Simulation summary

1. Cs$_2$Be$_3$TeS$_3$ (Cc): HSE06 computed minimum direct band gap 3.55 eV
2. PdCl$_3$ (C2): HSE06 computed minimum direct band gap 1.31 eV
3. AgYS$_2$ (R-3m): HSE06 computed minimum direct band gap 3.32 eV
4. Cs$_2$AuSn$_2$ (I-4): HSE06 computed minimum direct band gap 1.53 eV
5. AgSbO$_3$ (Fd-3m): HSE06 computed minimum direct band gap 2.17 eV; vs experimental value: band gap 2.3 eV (powder, spectroscopic ellipsometry)
6. KFePdF$_6$ (Pmma): r²SCAN+U computed minimum direct band gap 1.48 eV
7. SnBaF6 (R-3): r²SCAN+rVV10 computed minimum direct band gap 6.44 eV
8. CsInBiSb (C2/m): HSE06 computed minimum direct band gap 0.46 eV
9. NaMg$_2$InTe$_4$ (Pmn2$_1$): r²SCAN+rVV10 computed minimum direct band gap 2.36 eV
10. CsNaHfTe$_3$ (C2/c): HSE06 computed minimum direct band gap 1.75 eV
11. Ba$_2$AlSbO$_6$ (Fm-3m): r²SCANh computed minimum direct band gap 3.33 eV, mass density 6.87 g/cm^3, energy above the convex hull of competing phases 12 meV/atom
12. Ni$_2$Mn$_3$F$_{10}$ (C2/m): r²SCAN+U computed minimum direct band gap 3.56 eV